PET-OMAD-S (machine-learned potential) gives Ti4GaC3 in P63/mmc a mean atomic volume of 11.7 Å3/atom.
HISS gives CaGe2S3 in P-3m1 a mean atomic volume of 21.1 Å3/atom.
r2SCAN+rVV10 predicts that C20H8F2Mn2O8S2 in P-1 has a mean atomic volume of 12.5 Å3/atom.
HSE06 hybrid DFT predicts that SrRuO3 in P6_3mc (at 5 GPa) has a mean atomic volume of 12.8 Å3/atom. Experiment gives SrRuO3 (Pnma) at ambient pressure a volume of 12.08 Å³/atom (diffraction).
HSE06+D3 predicts that HfZr2S5Te in P1 (P1 order with 44% unlike pairs) has a mean atomic volume of 24.9 Å3/atom.
DFT (PBEsol) predicts that chalcopyrite CdGeP2 in I-42d (+0.8% biaxial strain in the (110) plane) has a mean atomic volume of 22.4 Å3/atom. As measured, unstrained CdGeP2 (I-42d) has a volume of 22.15 Å³/atom (diffraction).
DFT (PBEsol) predicts that FeIrPt6 in I4/mmm (+1% biaxial strain in the (001) plane) has a mean atomic volume of 14.7 Å3/atom.
DFT (PBEsol) predicts that Co2AgAl in P4/mmm has a mean atomic volume of 12.6 Å3/atom.
HSE06 hybrid DFT predicts that Au4Ag2Cd3 in C2/m (-2.4% biaxial strain in the (010) plane) (remark: doubtful: the k-mesh, or the interpolation on it, may be too coarse) has a mean atomic volume of 18.6 Å3/atom.
r2SCAN meta-GGA predicts that MnPt2Pd8 in C2/m (spins alternating (110) planes) has a mean atomic volume of 14.9 Å3/atom.
GFN1-xTB (tight binding) gives InAl4P2As3 in Imm2 a mean atomic volume of 22.3 Å3/atom.
r2SCAN meta-GGA predicts that SnHg5Se5Te in P2/m (at 3 GPa) has a mean atomic volume of 23.9 Å3/atom.